Compound; Space group; Case; Functional; Computed band gap [eV]; measured
Ba2BiTaO6; Pmm2; uniaxial strain ε = +1% along [001]; HSE06@PBE; 3.02; Ba2BiTaO6 (R-3): band gap 3.2 eV (film, 40 nm, optical absorption)
WGeSi; I4mm; (100)-plane biaxial strain: +0.75%; LAK; 0.00; -
zinc-blende MgS; -; -; rVV10; 3.34; -
MgCdZn4O6; P2/m; (001) biaxial strain, ε_∥ = +1.6%, ε_⊥ = 0; mBJ; 2.42; -
BaB2ZrO6; R-3; (0001) biaxial strain, ε_∥ = +2%, ε_⊥ = 0; GGA-PBEsol; 3.97; -
Mo2CoS4; C2/m; (010) biaxial strain, ε_∥ = -2.25%, ε_⊥ = 0; GGA-PBE; 0.00; -
GaBiO4; P3121; (0001)-plane biaxial strain: +3%; HSE06@PBE; 2.39; -
PbSn2Se3; P-3m1; uniaxial strain ε = -3% along [0001]; GGA-PBE; 0.00; -